| crystal | symmetry | case | measured | functional | remark | result |
|---|---|---|---|---|---|---|
| tetragonal scheelite BiVO₄ | - | - | BiVO4 (Pbcn): volume = 13.44 Å³/atom (diffraction) | optB88-vdW | - | V/N 13.2 A^3/atom |
| Mg3SnSSe3 | Cm | - | - | HSE06 | - | theoretical minimum vertical band gap 2.426 eV |
| LaY3Co2In2 | Cm | +2% biaxial strain in the (001) plane | - | PBEsol | - | theoretical E_g 0.00 eV |
| Hf₃Ti₃CoSeS | P6̄ | - | - | PBEsol | - | ΔE_f -0.81 eV atom⁻¹ |
| Hf₆RuTeSe | P6̄ | - | - | r2SCAN | - | V/N 20.1 A^3/atom |
| CoPt₂Cu₂Al | Fmm2 | - | - | EV93 | - | electronic DOS in a window of about ±0.2 eV centered on the Fermi energy 0.833 states/eV per atom; spin polarisation near the Fermi level -34.40 %; highest spin moment of any atom 1.462 μ_B |
| covellite CuS | P63/mmc | - | formation enthalpy = -53.1 kJ/mol (covellite, 298.15 K) | MACE-MPA-0 (machine-learned potential) | - | ΔE_f -0.20 eV atom⁻¹ |
| Al3B5Sb5As3 | P3m1 | - | - | mBEEF | - | ΔE_f 0.19 eV atom⁻¹ |
| tetragonal CHN | - | external pressure of 1 GPa | - | MGGAC | - | m_e* 0.97 m_0 |
| Cu3AsSe4 | Pmn21 | - | Cu3AsSe4 (I-42m): formation enthalpy = -150 kJ/mol, or -0.19 eV per atom (at 298 K, by electromotive force measurements) | r2SCAN | doubtful: it includes the strain energy of another functional's geometry | ΔE_f -0.18 eV atom⁻¹ |
| Ta2Al3 | Cmcm | at 5 GPa | - | optB88-vdW | - | theoretical E_g 0.00 eV |
| InScN2 | P-3m1 | P-3m1 order with 25% unlike pairs | - | PBEsol | - | energy relative to the P3̄m1 ordering with 50% unlike pairs -9.859 meV/atom |
| Cd₅MgS₃Te₃ | Cm | - | - | PBEsol | - | ΔE_f -0.58 eV atom⁻¹ |
| Ag₅SbO₄Te | P4/nmm | - | - | SevenNet-l3i5 (machine-learned potential) | without LO-TO splitting | highest-frequency Γ mode without LO–TO splitting 662 cm^-1 |
| TaV₂Ni₆Hg₃ | Cmmm | in the unit cell of TaV₂Ni₆Zn₃ | - | PBEsol | - | electronic DOS in a window of about ±0.4 eV centered on the Fermi energy 0.670 states/eV per atom; Hill shear modulus 96.58 GPa; Young's modulus (Voigt–Reuss–Hill average) 264.8 GPa; ν_H 0.371; polycrystalline longitudinal sound velocity 5.713 km s⁻¹; transverse elastic wave velocity in the polycrystal 2.588 km s⁻¹ |
| TaMnCoAl | F-43m | - | - | HSE06 | - | V/N 12.7 A^3/atom |
| K₂SnF₆ | Fm3̄m | - | - | PBEsol | - | V/N 16.9 A^3/atom |
| V₇Cu | I4/mmm | - | - | MACE-MPA-0 (machine-learned potential) | - | Hill shear modulus 46.08 GPa; Young's modulus (Voigt–Reuss–Hill average) 126.0 GPa; elastic constant C11 226.6 GPa; elastic constant C12 126.1 GPa; elastic constant C13 126.1 GPa; elastic constant C33 210.1 GPa |
| Y₂FeC | Immm | ferromagnetically ordered | - | PBEsol | - | electronic DOS in a window of about ±0.4 eV centered on the Fermi energy 0.842 states/eV per atom; spin polarisation near the Fermi level -1.98 %; highest spin moment of any atom 0.879 μ_B |
| O₂IF | Cc | - | - | HSE06+D3 | doubtful: two programs disagree under rev-vdW-DF2 | theoretical minimum vertical band gap 4.449 eV |
| HgZnSSe | P6₃mc | - | - | PET-OMat-S (machine-learned potential) | - | Hill shear modulus 21.33 GPa; Young's modulus (Voigt–Reuss–Hill average) 56.28 GPa; elastic constant C11 78.69 GPa; elastic constant C12 39.57 GPa; elastic constant C13 33.41 GPa; elastic constant C33 98.17 GPa |
| pseudocubic Si₃P₄ | P4̄3m | - | - | r2SCAN | - | V/N 18.7 A^3/atom |
| LaCoPtSi2 | P4/nmm | spins ferromagnetic | - | HSE06 | - | electronic DOS in a window of about ±0.2 eV centered on the Fermi energy 0.395 states/eV per atom; spin polarisation near the Fermi level -1.52 %; highest spin moment of any atom 1.045 μ_B |
| RuPt₆Ni | P4/mmm | - | - | PBEsol | - | a 3.859 Å; unit-cell edge length c 7.663 Å; ρ_calc 19.36 g/cm³; mean nearest-neighbour distance 2.714 Å |